Relaxed structures from a DFT study of interstitial Cu in Bi2Se3 (R-3m)

They can include metastable forms and reference structures, such as a clean host or a free molecule. Learned potentials proposed many of the starting structures, and made any amorphous part.

A periodic cell (Bi20CuSe30, charge +2, net moment 1 μB), relaxed in HSE06 with forces of up to 0.10 eV/Å left:
51
Lattice="-10.3616 3.5894 0 -4.1447 -4.7858 -9.76 -6.217 -5.9823 9.76" pbc="T T T"
Bi -12.428 -2.479 -7.948
Bi -8.297 -2.406 -7.884
Se -14.491 -3.579 -6.36
Se -10.352 -3.59 -6.358
Se -6.199 -3.565 -6.361
Se -12.433 0.023 -6.364
Se -16.6 -4.798 -3.519
Se -12.438 -4.789 -3.514
Se -8.262 -4.799 -3.52
Se -14.503 -1.21 -3.506
Se -10.338 -1.201 -3.507
Se -6.212 -1.208 -3.51
Bi -18.666 -5.968 -1.965
Bi -14.523 -5.971 -2.016
Bi -10.37 -5.977 -1.973
Bi -6.242 -5.993 -2.002
Bi -12.432 -2.39 -2.001
Bi -8.288 -2.421 -2.006
Bi -4.234 -2.432 -1.924
Bi -10.246 1.168 -1.944
Se -16.579 -7.178 -0.057
Se -12.427 -7.152 -0.051
Se -8.282 -7.17 -0.076
Se -6.217 -3.597 -0.051
Se -4.163 -0.003 -0.052
Se -14.451 -3.601 -0.006
Se -10.343 -3.576 -0.05
Se -12.497 -0.039 0.004
Se -8.282 0.018 -0.022
Bi -10.388 -8.401 1.812
Bi -16.579 -4.818 1.823
Bi -8.312 -4.751 1.84
Bi -12.522 -4.721 1.811
Bi -14.419 -1.117 1.819
Bi -10.348 -1.209 1.91
Bi -6.173 -1.203 1.902
Bi -2.048 -1.171 1.888
Se -14.514 -5.959 3.374
Se -10.328 -5.988 3.414
Se -6.261 -6.003 3.413
Se -12.452 -2.371 3.398
Se -8.281 -2.398 3.41
Se -4.116 -2.367 3.418
Cu -8.299 -7.167 4.108
Se -10.364 -3.587 6.243
Se -14.531 -3.618 6.257
Se -6.233 -3.584 6.26
Se -8.281 -7.184 6.449
Bi -12.396 -4.784 7.778
Bi -8.289 -4.678 7.84
Se -6.215 -5.98 9.718

A periodic cell (Bi20CuSe30, charge +1), relaxed in HSE06 with forces of up to 0.14 eV/Å left:
51
Lattice="-10.3616 3.5894 0 -4.1447 -4.7858 -9.76 -6.217 -5.9823 9.76" pbc="T T T"
Bi -12.419 -2.455 -7.952
Bi -8.291 -2.401 -7.881
Se -14.478 -3.58 -6.367
Se -10.356 -3.59 -6.359
Se -6.206 -3.571 -6.359
Se -12.432 0.017 -6.359
Se -16.592 -4.795 -3.519
Se -12.446 -4.785 -3.511
Se -8.289 -4.792 -3.521
Se -14.523 -1.207 -3.495
Se -10.35 -1.199 -3.5
Se -6.226 -1.212 -3.495
Bi -18.66 -5.969 -1.965
Bi -14.525 -5.973 -2.006
Bi -10.371 -5.971 -1.972
Bi -6.249 -5.985 -1.992
Bi -12.437 -2.382 -1.994
Bi -8.295 -2.409 -1.989
Bi -4.216 -2.42 -1.917
Bi -10.282 1.169 -1.929
Se -16.578 -7.18 -0.052
Se -8.298 -7.179 -0.067
Se -12.434 -7.16 -0.05
Se -14.485 -3.591 -0.027
Se -10.361 -3.583 -0.047
Se -6.219 -3.603 -0.045
Se -12.456 -0.019 -0.009
Se -8.267 0.007 -0.025
Se -4.14 -0.003 -0.041
Bi -10.383 -8.386 1.828
Bi -16.567 -4.805 1.829
Bi -8.296 -4.751 1.841
Bi -12.491 -4.74 1.802
Bi -14.441 -1.151 1.819
Bi -10.349 -1.208 1.9
Bi -6.171 -1.204 1.902
Bi -2.054 -1.186 1.886
Se -14.505 -5.961 3.375
Se -10.348 -5.968 3.406
Se -6.233 -5.986 3.401
Se -12.438 -2.382 3.389
Se -8.269 -2.389 3.411
Se -4.114 -2.387 3.417
Cu -8.304 -7.16 4.024
Se -10.359 -3.588 6.246
Se -14.51 -3.62 6.275
Se -6.229 -3.587 6.266
Se -8.285 -7.191 6.426
Bi -12.405 -4.785 7.789
Bi -8.297 -4.708 7.833
Se -6.212 -5.98 9.722

A periodic cell (Bi20CuSe30, net moment 1 μB), relaxed in HSE06 with forces of up to 0.14 eV/Å left:
51
Lattice="-10.3616 3.5894 0 -4.1447 -4.7858 -9.76 -6.217 -5.9823 9.76" pbc="T T T"
Bi -12.421 -2.455 -7.964
Bi -8.289 -2.4 -7.893
Se -14.473 -3.58 -6.382
Se -10.356 -3.587 -6.38
Se -6.209 -3.57 -6.374
Se -12.436 0.019 -6.379
Se -16.588 -4.798 -3.499
Se -12.44 -4.778 -3.493
Se -8.286 -4.792 -3.497
Se -14.517 -1.205 -3.478
Se -10.357 -1.198 -3.481
Se -6.226 -1.21 -3.476
Bi -18.662 -5.972 -1.958
Bi -14.524 -5.969 -1.995
Bi -10.371 -5.97 -1.964
Bi -6.244 -5.985 -1.985
Bi -12.439 -2.381 -1.98
Bi -8.296 -2.403 -1.975
Bi -4.214 -2.419 -1.905
Bi -10.291 1.167 -1.916
Se -16.573 -7.177 -0.056
Se -12.431 -7.16 -0.051
Se -8.296 -7.175 -0.065
Se -14.491 -3.591 -0.029
Se -10.364 -3.585 -0.046
Se -6.228 -3.607 -0.046
Se -12.454 -0.013 -0.009
Se -8.265 0.002 -0.027
Se -4.134 -0.003 -0.043
Bi -10.386 -8.388 1.815
Bi -16.565 -4.806 1.82
Bi -8.297 -4.757 1.832
Bi -12.492 -4.742 1.794
Bi -14.444 -1.155 1.811
Bi -10.343 -1.206 1.889
Bi -6.177 -1.207 1.891
Bi -2.047 -1.188 1.874
Se -14.508 -5.963 3.36
Se -10.355 -5.972 3.388
Se -6.238 -5.988 3.387
Se -12.439 -2.381 3.368
Se -8.27 -2.388 3.394
Se -4.111 -2.387 3.393
Cu -8.308 -7.161 4.026
Se -14.51 -3.62 6.296
Se -10.357 -3.586 6.27
Se -6.221 -3.587 6.281
Se -8.289 -7.193 6.436
Bi -12.412 -4.786 7.801
Bi -8.294 -4.708 7.841
Se -16.57 -2.388 9.719

A periodic cell (Bi20CuSe30, charge +3), relaxed in HSE06 with forces of up to 0.23 eV/Å left:
51
Lattice="-10.3616 3.5894 0 -4.1447 -4.7858 -9.76 -6.217 -5.9823 9.76" pbc="T T T"
Bi -12.453 -2.516 -7.912
Bi -8.415 -2.51 -7.74
Se -12.539 0.063 -6.5
Se -10.42 -3.689 -6.258
Se -14.487 -3.573 -6.257
Se -6.212 -3.583 -6.284
Cu -12.182 -0.525 -4.247
Se -9.921 -0.935 -3.934
Se -16.636 -4.834 -3.457
Se -12.488 -4.825 -3.415
Se -8.316 -4.837 -3.402
Se -6.156 -1.292 -3.381
Se -14.329 -1.155 -3.431
Bi -6.36 -6.097 -1.863
Bi -18.678 -5.984 -1.894
Bi -14.594 -6.038 -1.939
Bi -10.464 -6.022 -1.898
Bi -8.078 -2.473 -1.889
Bi -10.301 1.313 -1.914
Bi -12.586 -2.51 -1.77
Bi -4.038 -2.396 -1.814
Se -14.441 -3.555 -0.052
Se -6.304 -3.603 -0.052
Se -16.587 -7.214 0.022
Se -12.516 -7.15 0.04
Se -8.157 -7.157 0.014
Se -8.311 -0.034 0.04
Se -10.381 3.515 -0.023
Se -12.411 -0.028 0.067
Se -4.151 0.04 0.078
Se -10.5 -3.711 0.237
Bi -10.598 -8.31 1.853
Bi -16.624 -4.804 2.035
Bi -8.249 -4.8 2.033
Bi -12.314 -4.71 1.976
Bi -6.23 -1.265 1.976
Bi -2.07 -1.253 1.954
Bi -14.431 -1.193 2
Bi -10.316 -1.172 2.003
Se -10.374 -6.009 3.495
Se -6.2 -6.007 3.519
Se -8.275 -2.403 3.54
Se -4.129 -2.407 3.508
Se -12.421 -2.347 3.53
Se -14.929 -6.194 3.934
Se -8.294 -7.165 6.342
Se -10.409 -3.636 6.316
Se -6.257 -3.595 6.336
Se -14.488 -3.539 6.339
Bi -12.434 -4.779 7.912
Bi -8.324 -4.747 7.877

A periodic cell (Bi20CuSe30, charge +2, net moment 1 μB), relaxed in DD-RSH-CAM with forces of up to 0.15 eV/Å left:
51
Lattice="-10.3616 3.5894 0 -4.1447 -4.7858 -9.76 -6.217 -5.9823 9.76" pbc="T T T"
Bi -12.429 -2.46 -7.945
Bi -8.299 -2.397 -7.876
Se -12.434 0.015 -6.358
Se -14.491 -3.572 -6.344
Se -10.361 -3.582 -6.342
Se -6.21 -3.566 -6.34
Se -16.6 -4.801 -3.538
Se -12.44 -4.789 -3.531
Se -8.27 -4.806 -3.536
Se -14.504 -1.215 -3.519
Se -10.337 -1.206 -3.522
Se -6.21 -1.215 -3.524
Bi -18.664 -5.973 -1.976
Bi -14.522 -5.973 -2.02
Bi -10.367 -5.976 -1.983
Bi -6.237 -5.996 -2.002
Bi -12.43 -2.387 -2
Bi -8.286 -2.419 -2.004
Bi -4.213 -2.43 -1.923
Bi -10.258 1.163 -1.935
Se -16.583 -7.181 -0.058
Se -8.287 -7.167 -0.063
Se -12.435 -7.154 -0.05
Se -14.464 -3.592 -0.017
Se -10.35 -3.574 -0.047
Se -6.216 -3.599 -0.046
Se -12.469 -0.028 -0.008
Se -8.271 0.002 -0.027
Se -4.157 -0.009 -0.045
Bi -10.396 -8.393 1.825
Bi -16.566 -4.813 1.829
Bi -12.503 -4.736 1.822
Bi -8.307 -4.743 1.845
Bi -14.438 -1.138 1.827
Bi -10.357 -1.199 1.911
Bi -6.181 -1.197 1.91
Bi -2.058 -1.177 1.892
Se -14.508 -5.96 3.403
Se -10.344 -5.97 3.42
Se -6.242 -5.983 3.414
Se -12.448 -2.375 3.416
Se -8.286 -2.383 3.433
Se -4.126 -2.374 3.435
Cu -8.302 -7.165 4.066
Se -14.512 -3.619 6.244
Se -10.36 -3.589 6.218
Se -6.233 -3.588 6.242
Se -8.272 -7.192 6.45
Bi -12.396 -4.786 7.773
Bi -8.293 -4.695 7.83
Se -6.222 -5.984 9.718

A periodic cell (Bi20CuSe30, charge +1), relaxed in DD-RSH-CAM with forces of up to 0.17 eV/Å left:
51
Lattice="-10.3616 3.5894 0 -4.1447 -4.7858 -9.76 -6.217 -5.9823 9.76" pbc="T T T"
Bi -12.419 -2.459 -7.949
Bi -8.291 -2.401 -7.876
Se -14.478 -3.579 -6.351
Se -12.432 0.008 -6.362
Se -10.356 -3.588 -6.343
Se -6.208 -3.571 -6.341
Se -16.594 -4.796 -3.536
Se -12.446 -4.786 -3.528
Se -8.29 -4.794 -3.537
Se -14.524 -1.207 -3.511
Se -10.35 -1.2 -3.516
Se -6.225 -1.214 -3.51
Bi -18.66 -5.97 -1.971
Bi -14.525 -5.972 -2.012
Bi -10.371 -5.97 -1.977
Bi -6.25 -5.985 -1.998
Bi -12.437 -2.382 -2.001
Bi -8.295 -2.41 -1.994
Bi -4.218 -2.422 -1.914
Bi -10.277 1.165 -1.926
Se -16.577 -7.183 -0.054
Se -8.298 -7.179 -0.064
Se -12.437 -7.155 -0.049
Se -14.487 -3.588 -0.032
Se -10.364 -3.581 -0.048
Se -6.221 -3.604 -0.044
Se -12.452 -0.017 -0.01
Se -8.263 0 -0.025
Se -4.141 -0.003 -0.039
Bi -10.39 -8.39 1.827
Bi -16.56 -4.808 1.828
Bi -12.493 -4.737 1.806
Bi -8.297 -4.743 1.841
Bi -14.44 -1.15 1.822
Bi -10.349 -1.207 1.905
Bi -6.17 -1.205 1.908
Bi -2.054 -1.187 1.89
Se -14.504 -5.961 3.391
Se -10.356 -5.962 3.405
Se -6.225 -5.979 3.4
Se -12.438 -2.381 3.404
Se -8.269 -2.385 3.429
Se -4.113 -2.386 3.433
Cu -8.304 -7.16 4.039
Se -10.359 -3.589 6.232
Se -14.51 -3.621 6.26
Se -6.23 -3.588 6.252
Se -8.284 -7.191 6.449
Bi -12.406 -4.786 7.784
Bi -8.297 -4.704 7.836
Se -16.573 -2.393 9.721

A periodic cell (Bi20CuSe30, net moment 1 μB), relaxed in DD-RSH-CAM with forces of up to 0.18 eV/Å left:
51
Lattice="-10.3616 3.5894 0 -4.1447 -4.7858 -9.76 -6.217 -5.9823 9.76" pbc="T T T"
Bi -12.42 -2.459 -7.96
Bi -8.289 -2.4 -7.888
Se -14.472 -3.579 -6.366
Se -10.355 -3.586 -6.364
Se -6.21 -3.57 -6.357
Se -12.435 0.01 -6.382
Se -16.59 -4.799 -3.515
Se -12.44 -4.78 -3.509
Se -8.287 -4.793 -3.513
Se -14.519 -1.205 -3.493
Se -10.357 -1.198 -3.496
Se -6.226 -1.213 -3.49
Bi -18.662 -5.974 -1.964
Bi -14.524 -5.968 -2.001
Bi -10.371 -5.969 -1.969
Bi -6.244 -5.985 -1.991
Bi -12.439 -2.381 -1.987
Bi -8.296 -2.405 -1.982
Bi -4.217 -2.422 -1.903
Bi -10.285 1.164 -1.914
Se -16.573 -7.18 -0.058
Se -8.296 -7.175 -0.062
Se -12.434 -7.154 -0.05
Se -14.492 -3.587 -0.034
Se -10.367 -3.582 -0.048
Se -6.229 -3.607 -0.045
Se -12.45 -0.012 -0.01
Se -8.261 -0.005 -0.027
Se -4.135 -0.002 -0.041
Bi -10.393 -8.391 1.814
Bi -16.558 -4.808 1.819
Bi -12.494 -4.739 1.798
Bi -8.297 -4.749 1.832
Bi -14.442 -1.153 1.814
Bi -10.343 -1.205 1.894
Bi -6.177 -1.207 1.897
Bi -2.047 -1.188 1.88
Se -14.506 -5.963 3.376
Se -10.362 -5.967 3.386
Se -6.23 -5.982 3.385
Se -12.439 -2.38 3.383
Se -8.27 -2.385 3.411
Se -4.11 -2.387 3.408
Cu -8.308 -7.162 4.042
Se -14.511 -3.621 6.281
Se -10.357 -3.588 6.256
Se -6.222 -3.588 6.268
Se -8.289 -7.193 6.459
Bi -12.412 -4.788 7.795
Bi -8.294 -4.703 7.843
Se -16.569 -2.392 9.719

A periodic cell (Bi20CuSe30, charge +3), relaxed in DD-RSH-CAM with forces of up to 0.15 eV/Å left:
51
Lattice="-10.3616 3.5894 0 -4.1447 -4.7858 -9.76 -6.217 -5.9823 9.76" pbc="T T T"
Bi -12.453 -2.514 -7.915
Bi -8.409 -2.508 -7.734
Se -12.539 0.071 -6.531
Se -6.207 -3.582 -6.269
Se -10.421 -3.683 -6.247
Se -14.483 -3.566 -6.242
Cu -12.197 -0.513 -4.251
Se -9.9 -0.949 -3.923
Se -16.639 -4.829 -3.477
Se -12.482 -4.822 -3.429
Se -8.315 -4.834 -3.422
Se -6.154 -1.296 -3.397
Se -14.364 -1.175 -3.411
Bi -14.597 -6.037 -1.954
Bi -6.352 -6.084 -1.874
Bi -18.677 -5.98 -1.9
Bi -10.457 -6.023 -1.904
Bi -8.093 -2.467 -1.9
Bi -10.295 1.31 -1.914
Bi -12.578 -2.518 -1.76
Bi -4.046 -2.399 -1.811
Se -14.436 -3.553 -0.054
Se -16.583 -7.212 0.017
Se -8.163 -7.161 0.022
Se -12.524 -7.143 0.029
Se -6.302 -3.608 -0.043
Se -8.309 -0.043 0.038
Se -10.383 3.52 -0.02
Se -12.409 -0.031 0.069
Se -4.151 0.042 0.081
Se -10.499 -3.715 0.24
Bi -10.595 -8.306 1.846
Bi -16.616 -4.8 2.023
Bi -8.252 -4.802 2.042
Bi -12.323 -4.716 1.989
Bi -6.227 -1.264 1.984
Bi -14.434 -1.187 2.007
Bi -10.318 -1.174 2.011
Bi -2.069 -1.249 1.962
Se -10.38 -6.011 3.513
Se -6.199 -6.01 3.533
Se -4.126 -2.404 3.529
Se -12.422 -2.35 3.547
Se -8.274 -2.401 3.556
Se -14.917 -6.194 3.943
Se -8.296 -7.168 6.334
Se -10.409 -3.641 6.296
Se -6.259 -3.598 6.32
Se -14.487 -3.542 6.327
Bi -12.432 -4.784 7.903
Bi -8.325 -4.748 7.874

A periodic cell (Bi20CuSe30, charge +2, atomic moments summing to 0.7 μB), relaxed in r2SCAN+rVV10:
51
Lattice="-10.3616 3.5894 0 -4.1447 -4.7858 -9.76 -6.217 -5.9823 9.76" pbc="T T T"
Bi -12.428 -2.464 -7.935
Bi -8.303 -2.4 -7.874
Se -14.488 -3.572 -6.323
Se -10.36 -3.585 -6.321
Se -6.206 -3.563 -6.327
Se -12.442 0.041 -6.324
Se -16.596 -4.801 -3.562
Se -12.441 -4.787 -3.553
Se -8.267 -4.808 -3.565
Se -10.344 -1.203 -3.55
Se -14.503 -1.213 -3.546
Se -6.21 -1.21 -3.541
Bi -18.659 -5.97 -1.977
Bi -14.526 -5.973 -2.026
Bi -10.37 -5.975 -1.988
Bi -6.24 -5.994 -2.017
Bi -12.43 -2.387 -2.011
Bi -8.293 -2.426 -2.019
Bi -10.236 1.158 -1.953
Bi -4.232 -2.442 -1.93
Se -16.579 -7.179 -0.058
Se -12.429 -7.15 -0.054
Se -8.284 -7.17 -0.073
Se -10.347 -3.575 -0.051
Se -6.221 -3.599 -0.051
Se -4.159 -0.004 -0.05
Se -14.461 -3.6 -0.012
Se -12.483 -0.031 0.001
Se -8.273 0.007 -0.021
Bi -10.4 -8.394 1.819
Bi -16.572 -4.816 1.834
Bi -12.511 -4.728 1.826
Bi -8.313 -4.742 1.849
Bi -14.432 -1.126 1.831
Bi -10.351 -1.209 1.92
Bi -6.175 -1.203 1.913
Bi -2.051 -1.175 1.902
Se -14.509 -5.959 3.414
Se -10.327 -5.987 3.449
Se -6.269 -6.003 3.448
Se -12.454 -2.376 3.437
Se -8.281 -2.39 3.451
Se -4.121 -2.372 3.458
Cu -8.303 -7.157 4.117
Se -14.513 -3.617 6.22
Se -10.356 -3.591 6.199
Se -6.226 -3.591 6.222
Se -8.275 -7.187 6.431
Bi -12.389 -4.786 7.768
Bi -8.289 -4.677 7.83
Se -6.218 -5.984 9.714
